According to HSE06, B2Al4P3Sb3 [P-4m2] has a calculated band-gap energy of 0.4 eV.

At the HSE06 level, ordered Ir2Mg0.5Zn0.5Hf [I4/mmm] (remark: doubtful: it includes the strain energy of another functional's geometry) shows a formation energy of -0.9 eV/atom.

According to MACE-MPA-0 (machine-learned potential), Ca2RuAsO6 [C2/m] has a formation energy of -2.0 eV/atom.

At the PET-OMAD-S (machine-learned potential) level, CdGeAs2 (cadmium germanium diarsenide) [Amm2] shows a volume per atom of 26 A^3/atom.

At the r2SCAN level, TaNi2Al2Ge [I4/mmm] shows a volume per atom of 13 A^3/atom.

According to r2SCAN, HgPbCdMgSe4 [I-4] (pressure: 1.5 GPa) has a calculated min. direct gap of 1.872 eV.

At the r2SCAN level, NbScCa2O6 [Fm-3m] shows a volume per atom of 13 A^3/atom.

According to PET-MAD-S 1.6 (machine-learned potential), Au2ZnSiS4 [I-4] (remark: without LO-TO splitting) has a top zone-centre optical mode of 470 1/cm.

At the GW (G₀W₀@r2SCAN) level, CdNaTlS2 [P2/c] shows a calculated band-gap energy of 2.7 eV.

At the HSE06 level, CdAg2GeSe3Te [Cm] (-1% strain applied along the [100] axis) shows a lattice parameter a of 8.495 angstrom, a unit cell dimension b of 8.420 angstrom, a lattice constant c of 7.507 angstrom, a volumetric mass density of 5.694 g/cm^3, a mean nearest-neighbour (NN) spacing of 2.512 angstrom and a shortest Ag nearest-neighbour distance of 2.651 angstrom.

According to LDA, NiGdO2 [P4/mmm] has a total magnetic moment per atom of 1.7 Bohr magnetons per atom.

According to CHGNet 0.3.0 (machine-learned potential), In3AlO6 [R3] (at 9 GPa) has a volume per atom of 11 A^3/atom.

At the r2SCAN level, Ni3Pd2PtCo4 [P4mm] shows an electronic density of states near the Fermi level (within about 0.2 eV) of 0.865 states/eV per atom, a spin polarisation in the vicinity of the Fermi level of -62.43 %, an elastic modulus C11 of 391.7 GPa, an elastic modulus C12 of 89.17 GPa, an elastic modulus C13 of 167.4 GPa and an elastic modulus C33 of 264.8 GPa.

Experiment gives unstrained RuTa (P4/mmm) a volume of 15.96 Å³/atom (diffraction). According to LDA, tetragonal RuTa (ε_biax = -1% in the (100) plane) has a volume per atom of 15 A^3/atom.

According to r2SCAN, ordered HgSnS0.5Te1.5 [Pmmm] (fixed Pb2Sn2STe3 cell) has an electronic density of states near the Fermi level (within about 0.2 eV) of 0.374 states/eV per atom.

At the r2SCAN level, Rb2Si2Se5 [C2/c] shows a calculated min. direct gap of 2.967 eV.

According to PBEsol, AuIrBa2 [R3m] (ε_biax = -2.4% in the (0001) plane) has an average electron speed at the Fermi level of 2.503 10⁵ m/s, a strain energy of 15.35 meV atom⁻¹ and a mean in-plane stress σ∥ (positive = tensile) of -2.772 GPa.

According to PBEsol, CdPrTlSe3 [Cmcm] (fixed CsPrCdSe3 cell) has an electronic density of states near the Fermi level (within about 0.4 eV) of 0.933 states/eV per atom, a spin polarisation in the vicinity of the Fermi level of 99.99 % and a highest spin moment of any atom of 2.041 μB.

At the PET-OMat-S (machine-learned potential) level, Al6RhRu5 [Cmmm] shows a lowest optical phonon frequency at Γ (imaginary shown as negative) of 98.36 1/cm.

In experiments on VB2 (P6/mmm), the bulk modulus is 262 GPa (high-pressure X-ray diffraction). At the PBEsol level, AlB2-type vanadium diboride [P6/mmm] shows a compression modulus of 300 GPa.

According to HSE06, Pd6CoSi7 [P4/mmm] has a volume per atom of 13 A^3/atom.

According to PBEsol, ScLaY2S6 [C2/m] has a volume per atom of 22 A^3/atom.

According to BEEF-vdW, Pt5Ru [Cmmm] has a formation energy of 0.0 eV/atom.

According to r2SCAN+rVV10, ZrMgTe2 [P63/mmc] has a volume per atom of 25 A^3/atom.